Computed values

Crystal	Symmetry	Functional	Result	lab value
TiMo3	R-3m	MACE-MPA-0 (machine-learned potential)	G_VRH 85.05 GPa; aggregate Young's modulus Y (VRH) 229.0 GPa; elastic tensor component C11 362.6 GPa; elastic tensor component C12 192.4 GPa; elastic tensor component C13 199.4 GPa; elastic tensor component C33 331.9 GPa	-
Pb₂Si₂CGe₃	Cmm2	SevenNet-l3i5 (machine-learned potential)	G_VRH 20.82 GPa; aggregate Young's modulus Y (VRH) 55.63 GPa; Hill-averaged Poisson ratio 0.336; longitudinal sound velocity v_l (polycrystalline) 3.703 km/s; polycrystalline transverse sound velocity 1.840 km/s; Debye temperature from elastic wave velocities 214.2 K	-
tetragonal PbTiO3	P4mm	MACE-MPA-0 (machine-learned potential)	G_VRH 41.50 GPa; aggregate Young's modulus Y (VRH) 104.8 GPa; elastic tensor component C11 164.3 GPa; elastic tensor component C12 81.11 GPa; elastic tensor component C13 44.07 GPa; elastic tensor component C33 73.02 GPa	Young's modulus 81 GPa (298 K), C11 235 GPa (perovskite, 300 K, Brillouin scattering), C12 101 GPa (Brillouin scattering), C13 77 GPa (single crystal, Brillouin scattering), C33 60 GPa (single crystal, Brillouin scattering)
PtNiSi₄	R3̄m	PET-OMat-S (machine-learned potential)	G_VRH 19.69 GPa; aggregate Young's modulus Y (VRH) 56.35 GPa; elastic tensor component C11 161.8 GPa; elastic tensor component C12 110.7 GPa; elastic tensor component C13 131.1 GPa; elastic tensor component C33 164.8 GPa	-
InN	-	PBE	G_VRH 52.41 GPa; aggregate Young's modulus Y (VRH) 137.4 GPa; elastic tensor component C11 198.5 GPa; elastic tensor component C12 93.29 GPa; elastic tensor component C13 75.84 GPa; elastic tensor component C33 205.1 GPa	C12 104 GPa (wurtzite, 300 K); InN (P63mc): C11 225 GPa (film, grazing-incidence inelastic x-ray scattering), C13 108 GPa (film, grazing-incidence inelastic x-ray scattering), C33 265 GPa (film, grazing-incidence inelastic x-ray scattering)
In₃PAs₂	P3m1	r2SCAN+rVV10	G_VRH 30.34 GPa; aggregate Young's modulus Y (VRH) 78.55 GPa; elastic tensor component C11 111.0 GPa; elastic tensor component C12 43.62 GPa; elastic tensor component C13 36.38 GPa	-
rock-salt SnS	Fm-3m	optB88-vdW	G_VRH 30.55 GPa; aggregate Young's modulus Y (VRH) 76.63 GPa; elastic tensor component C11 124.3 GPa; elastic tensor component C12 15.78 GPa; elastic tensor component C44 20.38 GPa; Hill-averaged Poisson ratio 0.254	SnS (Pnma): shear modulus 14.5 GPa (ultrasonic pulse echo), Young's modulus 39.6 GPa (ultrasonic pulse echo), Poisson's ratio 0.37 (ultrasonic pulse echo)
RuPdNi₂Ge₄	Pm	MACE-MPA-0 (machine-learned potential)	G_VRH 48.48 GPa; aggregate Young's modulus Y (VRH) 129.1 GPa; Hill-averaged Poisson ratio 0.331; longitudinal sound velocity v_l (polycrystalline) 4.728 km/s; polycrystalline transverse sound velocity 2.375 km/s; Debye temperature from elastic wave velocities 322.5 K	-
Ga₂InBi₃	P3̄m1	PET-OMat-S (machine-learned potential)	G_VRH 8.20 GPa; aggregate Young's modulus Y (VRH) 23.09 GPa; elastic tensor component C11 51.47 GPa; elastic tensor component C12 42.74 GPa; elastic tensor component C13 25.20 GPa; elastic tensor component C33 85.28 GPa	-
Fe₆CoPtNi₂	P4mm	MACE-MPA-0 (machine-learned potential)	G_VRH 59.27 GPa; aggregate Young's modulus Y (VRH) 160.6 GPa; elastic tensor component C11 255.1 GPa; elastic tensor component C12 114.2 GPa; elastic tensor component C13 179.7 GPa; elastic tensor component C33 205.9 GPa	-
Fe3Pt2Co3	P-4m2	PET-OMat-S (machine-learned potential)	G_VRH 76.93 GPa; aggregate Young's modulus Y (VRH) 198.8 GPa; elastic tensor component C11 222.6 GPa; elastic tensor component C12 139.7 GPa; elastic tensor component C13 124.5 GPa; elastic tensor component C33 216.0 GPa	-
B5AlSb6	P3m1	PET-OMAD-S (machine-learned potential)	G_VRH 50.10 GPa; aggregate Young's modulus Y (VRH) 126.0 GPa; elastic tensor component C11 152.4 GPa; elastic tensor component C12 49.42 GPa; elastic tensor component C13 47.74 GPa; elastic tensor component C33 188.5 GPa	-